First-principles data

optB88-vdW gives AgZn₃ in P6̄m2, no. 187 (+3.6% biaxial strain in the (0001) plane) a mean atomic volume of 16.6 Å³/atom.
PBE gives defect chalcopyrite CdAl₂Te₄ a mean atomic volume of 33.7 Å³/atom.
SevenNet-l3i5 (machine-learned potential) predicts that Ga₃Al₃P₄As₂ in Pmm2, no. 25 (+2% uniaxial strain along [010]) has a mean atomic volume of 21.8 Å³/atom.
PBE+D3(BJ) gives wurtzite InSb in P63mc a mean atomic volume of 35.0 Å³/atom. In experiments on InSb (F-43m), the volume is 34.12 Å³/atom (diffraction).
PBE+U gives GdIr4In2Si4 in I-42m a mean atomic volume of 18.2 Å³/atom.
MACE-MPA-0 (machine-learned potential) predicts that CdMg₄S₄Te in R3m, no. 160 has a mean atomic volume of 26.0 Å³/atom.
MACE-MPA-0 (machine-learned potential) gives AlB5N6 in Cm (+1.6% biaxial strain in the (001) plane) a mean atomic volume of 6.8 Å³/atom.
r2SCAN gives Ruddlesden-Popper Sr2ZrO4 in I4/mmm (+1.6% biaxial strain in the (001) plane) a mean atomic volume of 15.9 Å³/atom.
PET-OMat-S (machine-learned potential) predicts that Ta₃Al in Pm3̄n, no. 223 has a mean atomic volume of 17.6 Å³/atom.
PBE+U predicts that YLu3Fe4O12 in Pm has a mean atomic volume of 11.2 Å³/atom.
MACE-MPA-0 (machine-learned potential) predicts that Y₈O₈STe₃ in P4/mmm, no. 123 has a mean atomic volume of 18.7 Å³/atom.
PBE gives La₃NbO₇ in Cmcm, no. 63 (+1% biaxial strain in the (001) plane) a mean atomic volume of 15.4 Å³/atom. As measured, unstrained La3NbO7 (Cmcm) has a volume of 15.01 Å³/atom (diffraction).
MACE-MPA-0 (machine-learned potential) predicts that NiFe in R3̄m, no. 166 (+0.5% uniaxial strain along [0001]) has a mean atomic volume of 11.5 Å³/atom. Experiment gives unstrained NiFe (P4/mmm) a volume of 11.49 Å³/atom (diffraction).
PBEsol gives Sc₂In₃GaN₆ in Cm, no. 8 (+1.2% biaxial strain in the (001) plane) a mean atomic volume of 11.8 Å³/atom.
PBE predicts that half-Heusler TiPtGe in F4̄3m, no. 216 has a mean atomic volume of 17.9 Å³/atom.
PBE predicts that Mg₂Cd₆S₃Se₅ in Cm, no. 8 (+2% biaxial strain in the (001) plane) has a mean atomic volume of 28.1 Å³/atom.
Tersoff (force field) gives Si₇C in P4̄3m, no. 215 (+0.8% biaxial strain in the (111) plane) a mean atomic volume of 17.2 Å³/atom.
AM05 predicts that SnSi₇ in P4̄3m, no. 215 (-1% biaxial strain in the (001) plane) has a mean atomic volume of 21.4 Å³/atom.
LDA gives SiGe in P6₃/mmc, no. 194 a mean atomic volume of 21.1 Å³/atom.
PBEsol predicts that Y₂Sc₂InN₅ in I4mm, no. 107 has a mean atomic volume of 12.8 Å³/atom.
MACE-MPA-0 (machine-learned potential) gives Hf₂TiMoSi₂ in P2₁/m, no. 11 (-1.2% biaxial strain in the (010) plane) a mean atomic volume of 16.6 Å³/atom.
PET-OMat-S (machine-learned potential) predicts that Zr₅CrN₆ in Pmmm, no. 47 has a mean atomic volume of 11.7 Å³/atom.
PET-MAD-S 1.6 (machine-learned potential) gives Al2TiO5 in Cmc21 (+1% uniaxial strain along [010]) a mean atomic volume of 10.2 Å³/atom.
LDA predicts that TaMnRuAl in F4̄3m, no. 216 (-0.5% biaxial strain in the (001) plane) has a mean atomic volume of 13.3 Å³/atom.